DFT results

When CsBeI3 in Immm (start: r²SCAN) is calculated with GW (G0W0 from r2SCAN), the computed band gap Eg is 6.37 eV.
We ran GGA-PBE on ThHfSn in I4/mmm and found that its total magnetic moment per atom is 0.00 Bohr magnetons per atom.
We ran isotropic Eliashberg theory in PBEsol on LaSn2 in Cmmm and found that its isotropic Migdal–Eliashberg critical temperature is 0.8 K.
When CsKSn2O3 in Cm is calculated with r2SCAN meta-GGA, the ρ is 4.54 g/cm³, the energy relative to competing phases is 40 meV per atom and the cohesive energy is 3.91 eV per atom.
When Mo3O6(BO3)2 in Cm is calculated with r2SCAN meta-GGA, the computed band gap Eg is 2.51 eV.
When magnesium sulfide in F-43m is calculated with r2SCAN meta-GGA (remark: without LO-TO splitting), the highest Γ-point phonon frequency is 336 1/cm. In the lab, MgS (Fm-3m) shows a highest zone-centre phonon of 240 cm⁻¹ (infrared spectroscopy).
We ran r2SCAN meta-GGA on DyBiO3 in R3c and found that its ρ is 8.80 g/cm³ and its energy relative to competing phases is 44 meV per atom.
We ran r2SCAN meta-GGA on 211 MAX phase Zr2AlC and found that its width of the spectral range with hyperbolic behavior is 0.00 eV, its metric chroma (C*) is 8, its CIELAB lightness is 70, its a* is 6, its CIE b* is -5 and its lowest plasma energy Ep over electric-field directions is 2.01 eV.
When Li2B2C in Cm is calculated with r2SCAN+rVV10, the ρ is 1.69 g/cm³, the cohesive energy is 4.97 eV per atom and the DOS at EF is 0.104 per eV per atom.
We ran PBEsol, Reuss's bound at 300 K on LaPdGe in Pnma and found that its Reuss-averaged bulk modulus at room temperature (PBEsol) is 82.9 GPa.
We ran GGA-PBEsol on CoCuSi4 in R-3m and found that its electron-phonon-coupling-weighted log-average phonon energy is 15.1 meV, its clean-limit London penetration depth is 40 nm, its superconducting coherence length in the clean limit is 2089 nm and its λ⟨ω²⟩ is 236 meV².
When Y3InBr3 in Pm-3m is calculated with r2SCAN+rVV10, the enthalpy of formation is -1.38 eV per atom.